First-principles data

- SrIn2Si2 (I4/mmm): r²SCAN cell volume per atom 24.5 A^3/atom
- NiRu intermetallic (P4/mmm, No. 123): GGA-PBE cell volume per atom 12.4 A^3/atom
- Nb2CAs (Pmc21), at 4.5 GPa: optB88-vdW cell volume per atom 16.0 A^3/atom
- Au3Ba2O8Sb3 (R32, No. 155), at 7.5 GPa: MACE-MPA-0 (machine-learned potential) cell volume per atom 15.8 A^3/atom
- B2 NbRu: MACE-MPA-0 (machine-learned potential) cell volume per atom 16.1 A^3/atom; vs expt.: volume 16.14 Å³/atom (diffraction)
- hafnium molybdenum nitride HfMoN2 (P-6m2, No. 187), +1% biaxial strain in the (11-20) plane: CHGNet 0.3.0 (machine-learned potential) cell volume per atom 10.7 A^3/atom
- NbNiSi (F-43m): GGA-PBE cell volume per atom 15.2 A^3/atom
- CSiSn (P3m1, No. 156): GGA-PBEsol cell volume per atom 18.0 A^3/atom
- InAlO3 (P63/mmc), +2% biaxial strain in the (10-10) plane: PET-OMAD-S (machine-learned potential) cell volume per atom 11.2 A^3/atom
- Na2La2Hf3O10 (I4/mmm), at 2 GPa: PET-OMAD-S (machine-learned potential) cell volume per atom 14.1 A^3/atom
- AsB3GaN3 (Pmm2, No. 25), at 2 GPa: rev-vdW-DF2 cell volume per atom 11.6 A^3/atom
- lanthanum platinum silicide LaPt2Si (R-3m, No. 166), -1% uniaxial strain along [11-20]: GGA-PBE cell volume per atom 20.7 A^3/atom